Calculated properties

With MACE-MPA-0 (machine-learned potential), we obtain for Li8Se3S (Pm-3m) an energy of formation of -1.28 eV per atom.
With LDA, we obtain for a (0001) film of La3Sc (about 8 Å thick, with Lu for the outermost La) a mean distance to the nearest neighbour of 3.227 Å, a height between the outermost atoms of 5.524 Å and a distance from a replaced site to the nearest atom of the rest of the film of 3.239 Å.
In experiments on Ti3Ga (P63/mmc), the volume is 16.54 Å³/atom (diffraction). With r2SCAN, we obtain for D019 Ti$_3$Ga a volume of 16.2 Å³ per atom.
With revPBE+D3(BJ), we obtain for a two-dimensional (2D) nanosheet of GaSe an ionization potential of 5.56 eV.
With PBEsol, we obtain for a (010)-oriented surface of ordered In$_{0.4}$Ga$_{0.4}$Al$_{0.2}$P (Cm) (5.9 Å thick film) a surface energy of 0.84 J/m².
Calculations on a (0001)-oriented film of TaSi$_2$ (ca. 9 Å thick, outermost silicon exchanged for arsenic) with revPBE yield a density of states within about 0.2 eV of the Fermi level of 0.320 states/eV per atom.
Calculations on a neutral sodium-on-niobium antisite defect in ordered NaTa$_{0.5}$Nb$_{0.5}$O$_3$ (R$\bar{3}$) (simulation box of 40 atoms) with LDA yield a theoretical widest gap near the Fermi level of 1.924 eV and a theoretical gap between filled and empty levels of 0.000 eV.
With PBE0@PBE, we obtain for a (010)-oriented surface of HfSnS$_4$ (Pc) (12.6 Å thick film) an ionization potential of 7.04 eV.
With PBE, we obtain for HgSn3 (P63/mmc) a theoretical band gap of 0.00 eV.
Measurements on MgMnO3 (R-3) find an ordered moment of 2.527 μB (for Mn, 3 K, powder neutron diffraction). Calculations on MgMnO$_3$ (R$\bar{3}$) with PBEsol yield a largest spin moment on one atom of 2.650 μB.
Calculations on a two-dimensional (2D) nanosheet of Bi$_4$Sb$_2$Te$_9$ (C2/m) (thickness of 2 layers) with PBE+D3(BJ) yield a theoretical band gap of 0.49 eV.
Calculations on SrHfTaNbO$_8$ (Cm) with PBE (remark: doubtful: it includes the strain energy of another functional's geometry) yield an energy of formation of -3.03 eV per atom.